| Compound | Space group | System | Theory | Remark | Result | expt. |
|---|---|---|---|---|---|---|
| LiNiP | No. 62 | - | DFT-PBE | - | density 4.269 g/cm³; mean distance to the nearest neighbour 2.360 Å; lattice constant a 6.203 Å; lattice constant b 3.737 Å; lattice constant c 6.484 Å; mean distance from the Li site to its 13 nearest neighbours 2.740 Å | - |
| bcc iridium | - | - | DFT-PBE | - | density 21.12 g/cm³; mean distance to the nearest neighbour 2.698 Å; lattice constant a 3.115 Å; shortest distance from Ir to another atom 2.698 Å | Ir (Fm-3m): density 22.41 g/cm³ (specific gravity relative to water at 4 C) |
| TaSnS<sub>4</sub> | No. 187 | - | PBE+D3(BJ) | - | density 5.832 g/cm³; mean distance to the nearest neighbour 2.535 Å; lattice constant a 3.431 Å; lattice constant c 11.95 Å; mean distance from the Ta site to its 6 nearest neighbours 2.501 Å | - |
| 4H-silver | No. 194 | initialized in the P63/mmc phase | DFT-PBEsol | - | density 10.72 g/cm³; mean distance to the nearest neighbour 2.865 Å; lattice constant a 2.875 Å; lattice constant c 9.343 Å; shortest distance from Ag to another atom 2.865 Å | a = 2.886, c = 10 Å (diffraction); Ag (cubic close-packed, Fm-3m): density 10.5 g/cm³ |
| ordered AlTe<sub>0.5</sub>Se<sub>0.25</sub>S<sub>0.25</sub> | No. 8 | - | PBE+D3(BJ) | - | density 3.688 g/cm³; mean distance to the nearest neighbour 2.460 Å; lattice constant a 16.73 Å; lattice constant b 3.867 Å; lattice constant c 6.618 Å; β of the conventional cell 94.01 ° | - |
| WSeO<sub>6</sub> | No. 99 | - | DFT-PBEsol | doubtful | density 5.731 g/cm³; lattice constant c 4.030 Å | - |
| NaAs | P4/mmm | - | DFT-PBEsol | - | density 4.153 g/cm³; mean distance to the nearest neighbour 2.949 Å; lattice constant a 2.949 Å; lattice constant c 4.501 Å; shortest distance from Na to another atom 2.949 Å | - |
| InGaO<sub>3</sub> | No. 12 | - | DFT-PBEsol | - | density 6.668 g/cm³; mean distance to the nearest neighbour 1.972 Å; lattice constant a 11.23 Å; lattice constant b 3.150 Å; lattice constant c 6.758 Å; β of the conventional cell 104.3 ° | - |
| HgFeAl4Se8 | F-43m | +2.25% biaxial strain in the (001) plane | DFT-PBEsol | - | density 5.353 g/cm³; mean distance to the nearest neighbour 2.503 Å; shortest distance from Hg to its first shell of neighbours 2.588 Å; longest distance from Hg to its first shell of neighbours 2.588 Å; strain normal to the (001) plane -2.910 % | - |
| HfTaCSi | R3m | - | DFT-PBEsol | - | density 11.49 g/cm³; mean distance to the nearest neighbour 2.330 Å; lattice constant a 3.163 Å; lattice constant c 19.99 Å; mean distance from the Ta site to its 3 nearest neighbours 2.180 Å | - |
| ordered In<sub>0.8</sub>Al<sub>0.2</sub>Sb<sub>0.4</sub>As<sub>0.6</sub> | No. 160 | - | DFT-PBE | - | density 5.105 g/cm³; mean distance to the nearest neighbour 2.659 Å; lattice constant a 4.446 Å; lattice constant c 54.41 Å; mean distance from the Sb site to its 4 nearest neighbours 2.783 Å | - |
| LaLu<sub>2</sub>NbO<sub>7</sub> | No. 63 | - | DFT-PBE | - | density 7.848 g/cm³; mean distance to the nearest neighbour 2.085 Å; lattice constant a 10.52 Å; lattice constant b 7.407 Å; lattice constant c 7.534 Å; mean distance from the Lu site to its 7 nearest neighbours 2.331 Å | - |
| Al<sub>2</sub>B<sub>3</sub>As<sub>5</sub> | No. 160 | - | DFT-PBEsol | - | density 4.460 g/cm³; mean distance to the nearest neighbour 2.147 Å; lattice constant a 3.609 Å; lattice constant c 45.66 Å; mean distance from the As site to its first shell of neighbours 2.145 Å | - |
| cubic hafnium oxide | - | under 8 GPa | DFT-PBE | - | density 10.88 g/cm³; mean distance to the nearest neighbour 2.185 Å; shortest distance from Hf to another atom 2.185 Å | HfO2 (fluorite, Fm-3m) at ambient pressure: density 10.3 g/cm³ (high-temperature phase) |
| rhombohedral perovskite GaLaO<sub>3</sub> | - | - | DFT-PBE | - | density 7.006 g/cm³; mean distance to the nearest neighbour 2.086 Å; lattice constant a 5.595 Å; lattice constant c 13.46 Å; mean distance from the La site to its 3 nearest neighbours 2.412 Å | a = 5.579, c = 13.54 Å (high-temperature, LaAlO3 type, high-temperature phase, hexagonal axes); GaLaO3 (perovskite, Pnma): density 7.208 g/cm³ (from unit-cell volume) |
| ordered VSe<sub>0.75</sub>Te<sub>1.25</sub> | No. 156 | - | rev-vdW-DF2 | - | density 6.396 g/cm³; mean distance to the nearest neighbour 2.598 Å; lattice constant a 3.482 Å; lattice constant c 26.66 Å; mean distance from the V site to its 6 nearest neighbours 2.627 Å | - |
| B2 NiGa | Pm-3m | - | DFT-PBEsol | - | density 8.980 g/cm³; mean distance to the nearest neighbour 2.489 Å; lattice constant a 2.874 Å; mean distance from the Ga site to its 8 nearest neighbours 2.489 Å | a = 2.887 Å |
| 1T-titanium ditelluride | - | - | rev-vdW-DF2 | - | density 6.333 g/cm³; mean distance to the nearest neighbour 2.767 Å; lattice constant a 3.751 Å; lattice constant c 6.523 Å; mean distance from the Ti site to its 6 nearest neighbours 2.767 Å | density 6.28 g/cm³, a = 3.763 Å (CdI2 type) |
| ordered K<sub>0.5</sub>Li<sub>0.5</sub>TaO<sub>3</sub> | No. 146 | - | DFT-PBEsol | - | density 6.792 g/cm³; mean distance to the nearest neighbour 2.018 Å; lattice constant a 5.543 Å; lattice constant c 13.89 Å; mean distance from the Ta site to its first shell of neighbours 1.967 Å | - |
| MnZnTe<sub>2</sub> | No. 115 | - | DFT (LDA) | not the ground state | density 5.591 g/cm³; mean distance to the nearest neighbour 2.620 Å; lattice constant a 4.272 Å; lattice constant c 6.111 Å; shortest distance from Zn to another atom 2.614 Å | - |
| Hf2CSi | Pmmn | - | DFT-r2SCAN | - | density 10.55 g/cm³; lattice constant a 3.254 Å; lattice constant b 5.110 Å; lattice constant c 7.519 Å; mean distance from the Hf site to its first shell of neighbours 2.445 Å | - |
| Ta<sub>2</sub>WC<sub>3</sub> | No. 139 | - | DFT-PBE | - | density 14.68 g/cm³; mean distance to the nearest neighbour 2.210 Å; lattice constant a 3.140 Å; lattice constant c 13.34 Å; mean distance from the W site to its 6 nearest neighbours 2.221 Å | - |
| WIr<sub>2</sub>Al | No. 225 | - | DFT-PBEsol | - | density 16.84 g/cm³; mean distance to the nearest neighbour 2.671 Å; lattice constant a 6.169 Å; mean distance from the Ir site to its 8 nearest neighbours 2.671 Å | - |
| PbSi<sub>5</sub>N<sub>8</sub> | No. 6 | - | DFT (LDA) | - | density 4.858 g/cm³; mean distance to the nearest neighbour 1.756 Å; lattice constant a 7.620 Å; lattice constant b 2.984 Å; lattice constant c 7.837 Å; β of the conventional cell 118.1 ° | - |